Simulation summary

Task: estimate the SevenNet-l3i5 (machine-learned potential) result for Mg2SnGeO6 in R3.
Answer: G_H 79.02 GPa, VRH-averaged elastic modulus E 201.7 GPa, elastic constant C11 296.1 GPa, elastic constant C12 122.7 GPa, elastic constant C13 74.32 GPa and elastic constant C33 236.2 GPa

Task: estimate the DFT-r2SCAN result for zirconium oxide (ZrO2) in P42/nmc.
Answer: G_H 71.11 GPa, VRH-averaged elastic modulus E 189.6 GPa, elastic constant C11 375.9 GPa, elastic constant C12 228.6 GPa and elastic constant C13 64.48 GPa
In the lab, it shows a Young's modulus of 210 GPa (tetragonal, ceramic, approximate value, Y2O3-stabilised). In the lab, ZrO2 (monoclinic, P21/c) shows a shear modulus of 97 GPa (polycrystal, extrapolated to zero porosity).

Q: What does DFT (LDA) give for KI in Fm-3m?
A: The G_H is 7.48 GPa, the VRH-averaged elastic modulus E is 19.53 GPa, the elastic constant C11 is 42.24 GPa, the elastic constant C12 is 3.86 GPa and the elastic constant C44 is 3.50 GPa.
Experimentally, it has a shear modulus of 5.96 GPa (NaCl structure, polycrystal, 298 K, Voigt-Reuss-Hill average of single-crystal constants, from single-crystal elastic constants), a Young's modulus of 14 GPa, a C11 of 26.7 GPa (single crystal, 293 K, ultrasonic), a C12 of 4.3 GPa (rocksalt) and a C44 of 3.7 GPa (rocksalt).

Q: What does PET-OMat-S (machine-learned potential) give for SnSi3C2Ge2 in Cmm2?
A: The G_H is 41.05 GPa, the VRH-averaged elastic modulus E is 107.3 GPa, the Hill-averaged Poisson ratio is 0.307, the aggregate compressional wave velocity V_P is 5.652 km s⁻¹, the polycrystalline shear wave velocity is 2.981 km s⁻¹ and the elastic Debye temperature θ_D is 388.0 K.

Task: estimate the MACE-MPA-0 (machine-learned potential) result for Sn3SiC4 in Amm2 (Imm2 order).
Answer: G_H 61.18 GPa, VRH-averaged elastic modulus E 161.9 GPa, highest zone-center phonon frequency of the computed cell 618.8 cm^-1 and relative energy E_rel (reference: P-43m ordering) 36.62 meV/atom

Task: estimate the DFT (LDA) result for Cu2HgBr4 in I-42m.
Answer: G_H 7.71 GPa, VRH-averaged elastic modulus E 21.01 GPa, elastic constant C11 37.46 GPa, elastic constant C12 29.38 GPa, elastic constant C13 20.69 GPa and elastic constant C33 25.46 GPa

Q: What does PET-OMAD-S (machine-learned potential) give for HgSnNAs in P3m1?
A: The G_H is 26.68 GPa, the VRH-averaged elastic modulus E is 70.56 GPa, the elastic constant C11 is 115.0 GPa, the elastic constant C12 is 50.95 GPa, the elastic constant C13 is 34.55 GPa and the elastic constant C33 is 126.1 GPa.

Q: What does GFN1-xTB (tight binding) give for Pd in Fm-3m?
A: The G_H is 8.46 GPa, the VRH-averaged elastic modulus E is 24.92 GPa, the elastic constant C11 is 151.0 GPa, the elastic constant C12 is 148.4 GPa and the elastic constant C44 is 22.53 GPa.
Experimentally, it has a shear modulus of 43 GPa (polycrystal, coarse-grained, fully dense), a Young's modulus of 113 GPa (291 K), a C11 of 222.13 GPa (single crystal, 293 K, ultrasonic), a C12 of 176.1 GPa (0 K, low-temperature limit) and a C44 of 71.6 GPa (single crystal, 298 K).

Task: estimate the rigid-ion Morse (force field) result for nickel zirconium titanium oxide (Ni2ZrTiO6) in R3.
Answer: G_H 73.88 GPa, VRH-averaged elastic modulus E 192.7 GPa, elastic constant C11 316.6 GPa, elastic constant C12 131.7 GPa, elastic constant C13 89.21 GPa and elastic constant C33 242.8 GPa

Q: What does PET-OMAD-S (machine-learned potential) give for tantalum niobium arsenide (TaNb5As6) in P-6m2?
A: The G_H is 88.47 GPa, the VRH-averaged elastic modulus E is 223.0 GPa, the elastic constant C11 is 207.8 GPa, the elastic constant C12 is 89.78 GPa, the elastic constant C13 is 135.8 GPa and the elastic constant C33 is 321.6 GPa.

Q: What does MACE-MPA-0 (machine-learned potential) give for copper aluminum boride (CuAl2B6) in R-3m?
A: The G_H is 50.62 GPa, the VRH-averaged elastic modulus E is 139.4 GPa, the elastic constant C11 is 341.3 GPa, the elastic constant C12 is 163.0 GPa, the elastic constant C13 is 91.49 GPa and the elastic constant C33 is 336.4 GPa.

Q: What does DFT-PBEsol give for gallium scandium oxide (GaScO3) in R3?
A: The G_H is 79.70 GPa, the VRH-averaged elastic modulus E is 205.7 GPa, the elastic constant C11 is 339.9 GPa, the elastic constant C12 is 137.0 GPa and the elastic constant C13 is 81.96 GPa.